DFT results

Formula & Symmetry & Case & Functional & Result & experiment \\
\hline
MgSn$_{2}$Br$_{6}$ & P$\bar{3}$1m, no. 162 & - & DFT-PBE & computed band gap 1.7 eV & - \\
GaAl$_{3}$N$_{4}$ & P$\bar{4}$3m, no. 215 & - & DFT-PBEsol & volume per atom 11 A^3/atom & - \\
Ta2Si3C5 & Cm & As substituting for C (site 2 of 5), 1 in 15 & DFT-PBE & density of states N(E) averaged over approximately E$_{F}$ ± 0.4 eV 0.232 states/eV per atom & - \\
YSc$_{5}$N$_{6}$ & C2/m, no. 12 & - & DFT-r2SCAN & cell parameter a 16.82 Å; lattice parameter b 3.238 Å; cell parameter along the c axis 5.613 Å; D$_{calc}$ 4.583 g/cm3; mean nearest-neighbour (NN) spacing 2.255 Å; lattice parameter β (conventional cell) 109.5 degrees & - \\
Mn$_{2}$Fe$_{2}$Co(010) surface & Cm, no. 8 & 4.8-Å-thick slab & DFT-r2SCAN & magnetic moment 2.9 Bohr magnetons per atom & - \\
NbSi$_{4}$C$_{5}$ & Cm, no. 8 & P at the C position (PC) (next to 4 Si), 1 out of 25 & DFT-PBEsol & cell parameter a 5.469 Å; lattice parameter b 16.07 Å; cell parameter along the c axis 3.121 Å; ⟨d⟩ from the doped site to its 4 NNs 2.205 Å; ΔV$_{atom}$/V$_{atom}$ 2.265 % & - \\
Ti$_{2}$PtNiSi$_{2}$ & Pmn2$_{1}$, no. 31 & neutral Si vacancy defect (VSi) (next to 3 Ni, 1 Pt and 5 Ti), 24-atom host supercell, chemical potentials taken from the elemental phases & DFT-PBEsol & E$_{form}$ 3.9 eV & - \\
Au & Fm$\bar{3}$m, no. 225 & - & r2SCAN+rVV10 & volume per atom 17 A^3/atom & volume = 16.96 Å³/atom (diffraction) \\